First-principles data

With PET-OMat-S (machine-learned potential), we obtain for Hf<sub>3</sub>Co<sub>4</sub>Ni<sub>2</sub>Si<sub>6</sub> [Fmmm] a bulk modulus of 181 GPa.
Calculations on Si<sub>5</sub>C<sub>3</sub>Ge<sub>2</sub> [Imm2] with LDA yield a volume of 13.0 Å³/atom.
With r2SCAN, we obtain for Cr<sub>2</sub>Tl [I4/mmm] (+0.5% uniaxial deformation along [001]) a lowest optical phonon at the zone centre (negative if imaginary) of 123.1 cm⁻¹.
Calculations on Ga<sub>2</sub>PAs [P3m1] with GFN1-xTB (tight binding) yield a shear modulus (Hill average) of 34.14 GPa, a Young's modulus (Hill average) of 86.78 GPa, an elastic constant C11 of 113.1 GPa, an elastic constant C12 of 44.76 GPa, an elastic constant C13 of 29.98 GPa and an elastic constant C33 of 132.9 GPa.
Calculations on Rb2PtC2 [P-3m1] with TPSS yield a volume of 27.1 Å³/atom. Experiment gives it a volume of 26.08 Å³/atom (diffraction).
Calculations on SiO2 [Pccn] (+0.8% biaxial strain in the (100) plane) with MACE-MPA-0 (machine-learned potential) yield a volume of 14.1 Å³/atom. Measurements on unstrained SiO2 (P3221) find a volume of 12.55 Å³/atom (diffraction).
With PBEsol, we obtain for MgZnSe<sub>2</sub> [R3m] a lowest optical phonon at the zone centre (negative if imaginary) of 50.72 cm⁻¹ and a mean electronic relative permittivity of 6.037.
Calculations on a free-standing 2D crystal of SnHfZr2Te8 (+0.8% biaxial strain in its plane) with PBEsol yield a work function of 5.18 eV.
With revPBE, we obtain for WC-type MoP (-0.8% uniaxial deformation along [0001]) a calculated band gap of 0.00 eV. In experiments on unstrained MoP (P-6m2), the band gap is 0 eV (a metal, no gap).
With PBE, we obtain for Mg<sub>5</sub>Se<sub>2</sub>Te<sub>3</sub> [C2/m] a volume of 24.4 Å³/atom.
Calculations on Zr<sub>5</sub>CuSn<sub>3</sub> [P6<sub>3</sub>/mcm] (-2% uniaxial deformation along [11-20]) with PBEsol yield a lattice constant c of 5.827 Å, a density of 7.981 g/cm³, a mean distance to the nearest neighbour of 2.792 Å, a shortest distance from Sn to its first shell of neighbours of 2.874 Å, a longest distance from Sn to its first shell of neighbours of 3.094 Å and a mean transverse strain of 0.521 %. Measurements on unstrained Zr5CuSn3 (P63/mcm) find a = 8.6, c = 5.868 Å (X-ray diffraction).
With SevenNet-l3i5 (machine-learned potential), we obtain for B2 RuAl [Pm-3m] (-1.2% uniaxial deformation along [001]) a lowest optical phonon at the zone centre (negative if imaginary) of 237.5 cm⁻¹.
Calculations on Cd<sub>3</sub>Hg<sub>3</sub>SeTe<sub>5</sub> [Cm] (+1% uniaxial deformation along [100]) with PBEsol yield a volume of 33.6 Å³/atom.
Calculations on ScSn2TaO6 [Pmm2] (on the lattice of ScPb2TaO6) with PBE yield a lowest optical phonon at the zone centre (negative if imaginary) of -152.4 cm⁻¹, a mean electronic relative permittivity of 6.384 and a long-wavelength refractive index (mean over directions) of 2.527.
With PET-OMat-S (machine-learned potential), we obtain for Al<sub>6</sub>PNAs<sub>4</sub> [Pmm2] (remark: without LO-TO splitting) a highest zone-center phonon of 630 cm-1.
Calculations on a sheet of WMoSe3Te with RPBE (remark: doubtful) yield an ionization potential of 5.15 eV.
With PBE+D3(BJ), we obtain for InGa<sub>2</sub>AlO<sub>6</sub> [R3] (-1.5% uniaxial deformation along [1-100]) (remark: doubtful) a hole mass (harmonic mean over directions) of 1.460 m_e.
Calculations on layered perovskite Sr<sub>2</sub>Nb<sub>2</sub>O<sub>7</sub> [Cmc2<sub>1</sub>] (under biaxial strain of -1.5% in the (100) plane) with r2SCAN yield a longest distance from Nb to its first shell of neighbours of 2.284 Å and a strain normal to the (100) plane of 0.878 %.
Calculations on face-centered cubic Ni (+1.5% biaxial strain parallel to (111), zero out-of-plane strain) with PBEsol yield a mean distance to the nearest neighbour of 2.460 Å, a shortest distance from Ni to its first shell of neighbours of 2.460 Å and a longest distance from Ni to its first shell of neighbours of 2.484 Å.
Calculations on LaTaO4 [Cmc21] with PBE (remark: doubtful) yield a hole mass (harmonic mean over directions) of 2.761 m_e.
With PBE, we obtain for HfTa [Cmmm] a volume of 20.0 Å³/atom.
With PBE, we obtain for BAlAsSb [R3m] a formation energy of 0.05 eV/atom.
With PBEsol, we obtain for In<sub>4</sub>P<sub>2</sub>AsSb [P-42m] a formation energy of -0.13 eV/atom.
With PBE, we obtain for defect chalcopyrite ZnGa<sub>2</sub>Se<sub>4</sub> a volume of 25.1 Å³/atom.